{"formula": "ScInW₂O₈", "sg": "#164", "case": "at 6 GPa", "xc": "PBEsol", "volume [Å³ per atom]": 15.8}
{"formula": "potassium hexafluorotantalate (KTaF₆)", "sg": "#225", "xc": "HSE06", "Poisson's ratio (Hill average)": 0.338}
{"formula": "HfZr₂O₆", "sg": "#162", "xc": "r2SCAN", "remark": "without LO-TO splitting", "top optical phonon [cm⁻¹]": 737}
{"formula": "HfTiSe₂Te₂", "sg": "#10", "xc": "r²SCAN-L", "calculated band gap [eV]": 0.00}
{"formula": "ScZrSnC", "sg": "#186", "xc": "r2SCAN", "density of states within about 0.2 eV of the Fermi level [states/eV per atom]": 0.253}
{"formula": "NbNiCuIn", "sg": "#216", "xc": "PBEsol", "energy of formation [eV per atom]": -0.08}
{"formula": "MgIn₂SnAs₄", "sg": "#121", "xc": "LDA", "remark": "without LO-TO splitting", "top optical phonon [cm⁻¹]": 300}
{"formula": "Cd₂SSe", "sg": "#115", "case": "+4.5% biaxial strain in the (110) plane", "xc": "LDA", "energy relative to the unstrained cell [meV/atom]": 13.97, "mean in-plane stress, positive in tension [GPa]": 1.953}
{"formula": "BaAuO₄", "sg": "#2", "xc": "PBEsol", "remark": "doubtful: it relaxed to a cell whose proportions differ from the given one's by over 8%", "lowest optical phonon at the zone centre (negative if imaginary) [cm⁻¹]": 58.38, "mean electronic relative permittivity": 6.218, "long-wavelength refractive index (mean over directions)": 2.494}
{"formula": "InHf2Ti", "sg": "P4/mmm", "xc": "PBEsol", "volume [Å³ per atom]": 20.2}
{"formula": "Al₄NSb₃", "sg": "#121", "case": "+3% uniaxial strain along [110]", "xc": "PBEsol", "lowest optical phonon at the zone centre (negative if imaginary) [cm⁻¹]": 76.07}
{"formula": "RbK₂ReO₄", "sg": "#82", "xc": "PBEsol", "bulk modulus [GPa]": 32}
{"formula": "W2S3Te", "sg": "Pm", "xc": "HSE06+D3", "highest zone-centre vibration of the computed cell [cm⁻¹]": 433.0}
{"formula": "Hf₃TiO₈", "sg": "#215", "xc": "r2SCAN", "remark": "without LO-TO splitting", "top optical phonon [cm⁻¹]": 751}
{"formula": "AgTlTe", "sg": "#62", "case": "-0.8% biaxial strain in the (001) plane", "xc": "PET-OMat-S (machine-learned potential)", "volume [Å³ per atom]": 28.8, "experiment": "unstrained AgTlTe (Pnma): volume = 27.44 Å³/atom (diffraction)"}
{"formula": "bismuth selenoiodide (BiSeI)", "sg": "#12", "case": "on the lattice of BiSI", "xc": "RS-DDH", "calculated smallest direct gap [eV]": 1.874, "experiment": "BiSeI (Pnma): smallest direct gap = 1.39 eV (film, room-temperature photoluminescence peak)"}